{"formula": "In6P3As2Sb", "sg": "P3m1", "xc": "DFT (r2SCAN)", "computed bandgap energy [eV]": 0.00}
{"formula": "orthorhombic LaO4Ta", "xc": "WC", "cell volume per atom [Å3/atom]": 13.4, "experiment": "volume 13.70 Å³/atom (diffraction)"}
{"formula": "lutetium aluminum niobium oxide (Lu4AlNbO10)", "sg": "Cc, monoclinic", "xc": "DFT (PBE)", "a-axis lattice constant [angstrom]": 14.86, "unit-cell parameter b [angstrom]": 6.854, "unit cell dimension c [angstrom]": 10.64, "density [g/cm^3]": 7.036, "avg. NN distance rNN [angstrom]": 1.939, "β (conventional cell) [deg]": 121.4}
{"formula": "rhenium manganese oxide (Re2Mn4O9)", "sg": "P-3c1, trigonal", "xc": "PBE+U", "net spin moment [μ_B/atom]": 0.00}
{"formula": "cubic BaTiO3", "sg": "Pm-3m", "xc": "SevenNet-l3i5+D3(BJ) (machine-learned potential)", "ΔE relative to C2221 [meV atom⁻¹]": -0.49}
{"formula": "sodium tantalum oxide (NaTa2O5)", "sg": "Cmmm, orthorhombic", "xc": "DFT (r2SCAN)", "average DOS within approximately ±0.4 eV of the Fermi level [states/eV per atom]": 0.159}
{"formula": "intermetallic AlW2Mo3", "sg": "Pm, monoclinic", "xc": "DFT (PBEsol)", "cell volume per atom [Å3/atom]": 15.3}
{"formula": "calcite-type GaBO3", "sg": "R-3c", "xc": "DFT (PBE)", "min. optical phonon freq. at Γ (imag. as negative) [cm^-1]": 198.8}